{"compound": "Mg2ZnO3", "space_group": "#187", "system": "substitutional Cu on the Mg site (Cu_Mg) (site 3 of 3), 1 in 16", "method": "r2SCAN", "lattice constant a [Å]": 3.483, "lattice constant c [Å]": 12.66, "mean distance from the doped site to its 5 nearest neighbours [Å]": 2.059, "change in volume per atom [%]": 0.021}
{"compound": "Be2ZnF6", "space_group": "#21", "method": "PBE", "remark": "doubtful: it includes the strain energy of another functional's geometry", "energy of mixing from BeF2 and ZnF2 in the P6222 structure [meV/atom]": -0.690}
{"compound": "anti-CdCl2-type Cs2O(11-20)", "system": "4.1 Å film", "method": "r2SCAN+D4", "remark": "doubtful: it includes the strain energy of another functional's geometry", "surface energy [J/m2]": 0.19}
{"compound": "MgZnBr3Cl", "space_group": "#2", "method": "PBE+D3(BJ)", "density [g/cm³]": 4.055, "mean distance to the nearest neighbour [Å]": 2.575, "lattice constant a [Å]": 6.549, "lattice constant b [Å]": 7.443, "lattice constant c [Å]": 7.444, "mean distance from Cl to its 3 nearest neighbours [Å]": 2.528}
{"compound": "Al", "space_group": "Fm-3m", "system": "(110) surface, 5.6 Å film", "method": "r2SCAN", "density of states within about 0.2 eV of the Fermi level [states/eV per atom]": 0.421}
{"compound": "W3Se5S", "system": "nanosheet", "method": "optB88-vdW", "remark": "doubtful: the cell and its end members may not have kept one structure", "energy of mixing from WS2 and WSe2 as such sheets [meV/atom]": 0.318}
{"compound": "In2SeS", "space_group": "#160", "system": "neutral Se vacancy defect (v_Se), 28-atom cell", "method": "HSE06@PBE", "calculated widest gap near the Fermi level [eV]": 1.342, "calculated gap between filled and empty levels [eV]": 1.342}
{"compound": "ScInN2", "space_group": "P3m1", "system": "(11-20) surface, 3.5 Å film", "method": "LDA", "surface energy [J/m2]": 1.63}
{"compound": "Ag2S(1 0 0)", "space_group": "#63", "system": "9.3 Å film", "method": "PBE", "electron affinity [eV]": 4.22, "measured": "Ag2S (P21/c): electron affinity = 3.66 eV"}
{"compound": "PdSeS", "space_group": "#14", "system": "neutral S vacancy defect (v_S), 24-atom cell, from the pure elements", "method": "optB88-vdW", "remark": "doubtful: it includes the strain energy of another functional's geometry", "formation energy [eV]": 2.12}
{"compound": "zinc-blende CdTe", "space_group": "F-43m", "system": "(110) surface, 11.6 Å film", "method": "revPBE", "electron affinity [eV]": 3.67, "measured": "CdTe (F-43m): electron affinity = 4.2 eV"}
{"compound": "Li2AgCd", "space_group": "#216", "method": "SevenNet-0 (machine-learned potential)", "remark": "without LO-TO splitting", "highest zone-center phonon [cm-1]": 252}
{"compound": "In2TeSe", "space_group": "#156", "system": "nanosheet, 1 layer", "method": "HSE06@PBE", "remark": "doubtful", "ionization potential [eV]": 6.01}
{"compound": "Sn4P3", "space_group": "#166", "method": "PBEsol", "remark": "doubtful", "density of states within about 0.4 eV of the Fermi level [states/eV per atom]": 0.322}
{"compound": "InAl3N4", "space_group": "#156", "system": "neutral N vacancy defect (v_N) (site 3 of 4), 32-atom cell", "method": "PBEsol", "remark": "doubtful", "net spin moment of the cell [μB]": 0.499, "largest spin moment on one atom [μB]": 0.015}
{"compound": "MgCuClBr3", "space_group": "Cm", "system": "sheet, 2 layers", "method": "r2SCAN+rVV10", "magnetic moment [μB/atom]": 0.17}
{"compound": "MnCoPdNi(1 1 0)", "space_group": "#25", "system": "6.3 Å film", "method": "r2SCAN", "density of states within about 0.2 eV of the Fermi level [states/eV per atom]": 0.615, "spin polarisation near the Fermi level [%]": -54.15, "largest spin moment on one atom [μB]": 3.900}
{"compound": "LiBC5(0 1 0)", "space_group": "#38", "system": "3.8 Å film", "method": "RPBE", "density of states within about 0.2 eV of the Fermi level [states/eV per atom]": 0.172}
{"compound": "ZrTiO4(1 0 0)", "space_group": "#31", "system": "5.8 Å film", "method": "HSE06", "calculated smallest direct gap [eV]": 5.798, "measured": "bulk ZrTiO4 (alloy, Pbcn): band gap = 3.65 eV (diffuse reflectance at room temperature)"}
{"compound": "Ge2BiSbTe5(0 1 0)", "space_group": "#8", "system": "12.3 Å film", "method": "LDA", "electron affinity [eV]": 4.32}
{"compound": "TbYAl8", "space_group": "Imm2", "method": "PET-OMat-S (machine-learned potential)", "shear modulus (Hill average) [GPa]": 47.14, "Young's modulus (Hill average) [GPa]": 116.9, "highest zone-centre vibration of the computed cell [cm⁻¹]": 359.0, "energy of mixing from TbAl4 and YAl4 in the Imma structure [meV/atom]": -0.007}
{"compound": "MgSn2O4", "space_group": "Imma", "system": "neutral Sn-on-Mg antisite, 28-atom cell, from the pure elements", "method": "PBE+D3(BJ)", "formation energy [eV]": 3.45}
{"compound": "ZrP2(0 1 0)", "space_group": "#62", "system": "5.2 Å film", "method": "BLYP", "remark": "doubtful: it includes the strain energy of another functional's geometry", "surface energy [J/m2]": 0.81}
{"compound": "monoclinic InSe", "space_group": "C2/m", "system": "sheet, 1 layer", "method": "PBE+D3(BJ)", "cleavage energy [J/m2]": 0.47}